Computed values

Ba3 Ga2 O6 in I4/mmm, at 20 GPa | DFT-r2SCAN | unit cell dimension a: 3.804 Å | cell length c: 20.60 Å | calculated density: 7.213 g cm⁻³ | mean NN distance: 2.074 Å | shortest bond length from Ba to its first coordination sphere: 2.524 Å | maximum distance from Ba to its first-shell neighbors: 2.761 Å
C1 Cr2 Sc2 Si2 in C2/m, at 4 GPa | DFT-r2SCAN | unit cell dimension a: 10.22 Å | unit-cell parameter b: 3.464 Å | cell length c: 6.643 Å | calculated density: 4.482 g cm⁻³ | mean NN distance: 2.144 Å | shortest bond length from Cr to its first coordination sphere: 1.867 Å
Cd2 Ge1 La2 in Cmcm, +0.75% uniaxial strain along [100] | DFT-r2SCAN | unit cell dimension a: 4.333 Å | unit-cell parameter b: 28.51 Å | cell length c: 4.617 Å | calculated density: 6.701 g cm⁻³ | mean NN distance: 2.960 Å | shortest bond length from Cd to its first coordination sphere: 2.733 Å
RbKCu2C4 in P-4m2, at 6 GPa | DFT-HSE06 | unit cell dimension a: 4.872 Å | cell length c: 6.461 Å | calculated density: 3.245 g cm⁻³ | mean NN distance: 1.819 Å | shortest bond length from Rb to its first coordination sphere: 3.062 Å | maximum distance from Rb to its first-shell neighbors: 3.062 Å
SmYCo in Immm, +0.5% biaxial strain in the (100) plane | DFT-PBEsol (remark: doubtful) | unit cell dimension a: 3.665 Å | unit-cell parameter b: 6.858 Å | cell length c: 11.73 Å | calculated density: 6.716 g cm⁻³ | mean NN distance: 2.602 Å | shortest bond length from Y to its first coordination sphere: 2.754 Å
In3Al2B2N7 in I4mm | DFT-r2SCAN | unit cell dimension a: 3.249 Å | cell length c: 27.54 Å | calculated density: 5.921 g cm⁻³ | mean NN distance: 1.773 Å | shortest bond length from B to its first coordination sphere: 1.349 Å | maximum distance from B to its first-shell neighbors: 1.524 Å
Al2 As1 In3 N4 in Imm2 | DFT-r2SCAN | unit cell dimension a: 3.425 Å | unit-cell parameter b: 3.580 Å | cell length c: 25.14 Å | calculated density: 5.704 g cm⁻³ | mean NN distance: 2.077 Å | shortest bond length from In to its first coordination sphere: 2.156 Å
Cd5Zn2S6Se in R3m, -1% uniaxial strain along [0001] | DFT-r2SCAN | unit cell dimension a: 4.093 Å | cell length c: 69.75 Å | calculated density: 4.747 g cm⁻³ | mean NN distance: 2.458 Å | shortest bond length from Zn to its first coordination sphere: 2.316 Å | maximum distance from Zn to its first-shell neighbors: 2.484 Å
Sn4Ge2S3Te3 in P2/m | DFT-r2SCAN | unit cell dimension a: 7.387 Å | unit-cell parameter b: 4.197 Å | cell length c: 10.58 Å | calculated density: 5.563 g cm⁻³ | mean NN distance: 2.824 Å | β (conventional cell): 90.77 °
α-AgGaO2 in R-3m | DFT-HSE06 | unit cell dimension a: 3.002 Å | cell length c: 18.57 Å | calculated density: 7.202 g cm⁻³ | mean NN distance: 2.025 Å [measured: a = 2.989, c = 18.523 Å (3-layer polytype, powder XRD)]
CdSr2RhO5 in Immm | DFT-r2SCAN | unit cell dimension a: 3.711 Å | unit-cell parameter b: 5.924 Å | cell length c: 11.63 Å | calculated density: 6.112 g cm⁻³ | mean NN distance: 2.163 Å | shortest bond length from Cd to its first coordination sphere: 2.772 Å
Ba3 O9 Ti2 Zr1 in Pmm2, +3% biaxial strain in the (010) plane | DFT-r2SCAN | unit cell dimension a: 4.200 Å | unit-cell parameter b: 11.88 Å | cell length c: 4.284 Å | calculated density: 5.774 g cm⁻³ | mean NN distance: 2.131 Å | shortest bond length from O to its first coordination sphere: 1.801 Å
Cs2 F6 Li1 N1 in Fm3̄m, at 3 GPa | DFT-HSE06 | unit cell dimension a: 8.309 Å | calculated density: 4.640 g cm⁻³ | mean NN distance: 2.097 Å | shortest bond length from N to its first coordination sphere: 1.820 Å | maximum distance from N to its first-shell neighbors: 1.820 Å | ΔV/V0: -6.236 %
Pd1 Ru3 Ti8 in P4/mmm | DFT-PBEsol | unit cell dimension a: 3.055 Å | cell length c: 19.22 Å | calculated density: 7.337 g cm⁻³ | mean NN distance: 2.648 Å
Co1 O6 Pb1 Ru1 in P312, -2.25% uniaxial strain along [0001] | DFT-r2SCAN | unit cell dimension a: 5.057 Å | cell length c: 4.788 Å | calculated density: 7.253 g cm⁻³ | mean NN distance: 1.925 Å | shortest bond length from Ru to its first coordination sphere: 1.914 Å | maximum distance from Ru to its first-shell neighbors: 1.914 Å
Co2 Sc2 Zr3 in C2/m, at 6 GPa | DFT-r2SCAN | unit cell dimension a: 10.87 Å | unit-cell parameter b: 3.269 Å | cell length c: 7.974 Å | calculated density: 6.177 g cm⁻³ | mean NN distance: 2.563 Å | shortest bond length from Zr to its first coordination sphere: 2.517 Å